DFT results

We ran sX-LDA on the (010) face of Na5RbAs2 (#71) (8.9 Å slab) and found that its calculated E_g^dir is 0.371 eV.
When the (010) face of monoclinic TbHO2 (7.3 Å slab) is calculated with HSE, the largest local magnetic moment (spin contribution) is 5.886 μ_B.
We ran BEEF-vdW on the (11-20) face of NiCaO3 (#167) (5.3 Å slab) and found that its work function φ is 5.97 eV.
When the (100) surface of GdMnO3 (Pnma) (11.1 Å film) is calculated with HSE12 (remark: not the ground state), the calculated E_gap is 2.22 eV. When bulk GdMnO3 (Pnma) is measured, the band gap is 1.2 eV (UV-visible absorption).
We ran GGA-PBEsol on a (100) film of HfO2 (about 7 Å thick, with S for the outermost O) and found that its work function φ is 4.20 eV.
We ran HSE on Se substituting for O (site 5 of 5) in Y2Si2O7 (P21/m) (1 in 28) and found that its calculated largest eigenvalue gap in the neighborhood of the Fermi level is 5.889 eV and its calculated energy of the lowest unoccupied state relative to the highest occupied state is 5.889 eV.
We ran GGA-PBEsol on the (001) face of Al6Au2Pd (#71) (19.0 Å slab) and found that its work function φ is 4.64 eV.
When SnAgFrCl4F2 (#5) is calculated with GGA-PBEsol, the total (electronic + ionic) dielectric constant is 6.2.
When the (110) face of inverse Heusler CoFe2Ge (4.0 Å slab) is calculated with r²SCAN, the surface energy γ is 1.79 J/m².
We ran GGA-PBEsol on Zr substituting for V in Ba3V2O8 (R-3m) (1 in 4) and found that its total magnetic moment per cell is 1 μ_B and its largest local magnetic moment (spin contribution) is 0.362 μ_B.
When the (10-10) face of Rh5W (#189) (12.2 Å slab) is calculated with r²SCAN, the avg. NN distance r_NN is 2.634 Å, the extent of the slab's atomic coordinates along the surface normal is 10.84 Å and the shortest interatomic distance d_min is 2.571 Å.
When cadmium incorporated on the gallium sublattice (site 2 of 2) in hexagonal Ga2S3 (1/12 substitution) is calculated with BEEF-vdW, the total magnetic moment per cell is 1 μ_B and the largest local magnetic moment (spin contribution) is 0.337 μ_B.
When a neutral vacancy on the nickel sublattice in HgNiF6 (#148) (calculated in a cell of 32 atoms) is calculated with r²SCAN, the calculated largest eigenvalue gap in the neighborhood of the Fermi level is 0.476 eV and the calculated energy of the lowest unoccupied state relative to the highest occupied state is 0.000 eV.
We ran DFT-LDA on CoFe3Mn (#44) (remark: doubtful: it includes the strain energy of another functional's geometry) and found that its formation energy from the elements is -0.04 eV atom⁻¹.
When a neutral Ni vacancy in Y2IrNi3 (R-3m) (24-atom cell) is calculated with HSE, the electronic DOS in a window of about ±0.4 eV centered on the Fermi energy is 0.562 states/eV per atom.
We ran r²SCAN+SOC on the (100) face of La2MgN2 (#139) (9.3 Å slab) and found that its electronic DOS in a window of about ±0.2 eV centered on the Fermi energy is 0.475 states/eV per atom.
We ran HSE on Cu5Sc (#216) (remark: doubtful: it includes the strain energy of another functional's geometry) and found that its formation energy from the elements is -0.14 eV atom⁻¹.
When BaAu2Sn (R-3m) is calculated with GGA-PBEsol, the bulk modulus is 52 GPa.
When zinc incorporated on the lithium sublattice (next to 1 As, 3 Li and 2 Sb) in Li4Cs2AsSb (#25) (1/16 substitution) is calculated with optB88-vdW (remark: doubtful: it includes the strain energy of another functional's geometry), the energy of substitution is 1.38 eV.
We ran GGA-PBEsol on the (10-10) surface of Cu2FeAlO4 (P-3m1) (12.2 Å film) (remark: doubtful: the run may have ended in a false, metastable or unconverged electronic or spin state) and found that its electronic DOS in a window of about ±0.2 eV centered on the Fermi energy is 0.281 states/eV per atom, its spin polarization near the Fermi level is -90.21 % and its largest local magnetic moment (spin contribution) is 2.457 μ_B.
We ran B3PW91 on CaGeO3 (I4/mcm) and found that its calculated E_gap is 3.76 eV.
When a neutral sulfur-on-bromine antisite defect in Bi2ScS4Br (#12) (48-atom simulation cell, with respect to the elemental phases) is calculated with MACE-MPA-0 (machine-learned potential), the formation energy E_f is 2.04 eV.
We ran r²SCAN on the (110) face of Al3Rh2Ti (#123) (6.2 Å slab) and found that its electronic DOS in a window of about ±0.2 eV centered on the Fermi energy is 0.778 states/eV per atom.
When the (11-20) surface of Co2PdNi5 (R3m) (6.3 Å film) is calculated with GGA-PBEsol, the calculated E_gap is 0.00 eV.